compound  symmetry  case  functional  remark  result  experimental value
Pr  Fm-3m  -  CHGNet 0.3.0 (machine-learned potential)  -  volume 36.6 Å³/atom  Pr (P63/mmc): volume 34.51 Å³/atom (diffraction)
Co  Fm-3m  (111) slab, 22.0 Å thick  CHGNet 0.3.0 (machine-learned potential)  -  surface energy 1.34 J/m2  Co (Fm-3m): mean surface energy 1.95 J/m² (solid-vapour, near melting point)
GaCuSSe  P3m1  (11-20) slab, 3.9 Å thick  PBEsol  -  ionization energy 5.40 eV  -
GaInSe2  P-3m1  two-dimensional (2D) nanosheet, layer count 1  revPBE+D3(BJ)  doubtful  electron affinity 4.05 eV  -
Si4GeSn3  P2  -  r2SCAN  -  density of states within about 0.4 eV of the Fermi level 0.040 states/eV per atom  -
CSi7  Amm2  neutral Si-on-C antisite, 32-atom cell, C-rich  revPBE  doubtful: it includes the strain energy of another functional's geometry  defect formation energy -1.77 eV  -
In4P3As  Amm2  neutral V_In (next to 1 As and 3 P), supercell size: 32 atoms, reference: pure elements  MACE-MPA-0 (machine-learned potential)  -  defect formation energy 2.57 eV  -
Ge2BiSbTe5  Cm  (010) slab, 12.3 Å thick  PBEsol  -  calculated smallest direct gap 0.677 eV  -